monoclinic intermetallic NiFe (C2/m, No. 12), -1.5% biaxial strain parallel to (100) by DFT (LDA) -> density of states within about 0.2 eV of the Fermi level 0.903 states/eV per atom, mean Fermi velocity 2.904 10⁵ m/s, spin polarisation near the Fermi level -60.44 %, largest spin moment on one atom 2.593 μB; vs experimental value: unstrained NiFe (alloy, Fm-3m): ordered moment = 2.6 μB (for Fe, neutron diffuse scattering)
trigonal N₂SiZn (P3m1, No. 156) by DFT (PBE) -> volume 11 Å³/atom
KBaFe4As4 (C2/m), +1.5% biaxial strain in the (100) plane by DFT (PBEsol) -> net magnetic moment 0.1 μB/atom
tetragonal WHfS₄ (tungsten hafnium sulfide) (I4̄, No. 82) by MACE-MPA-0 (machine-learned potential) -> lowest optical phonon at the zone centre (negative if imaginary) 67.95 cm⁻¹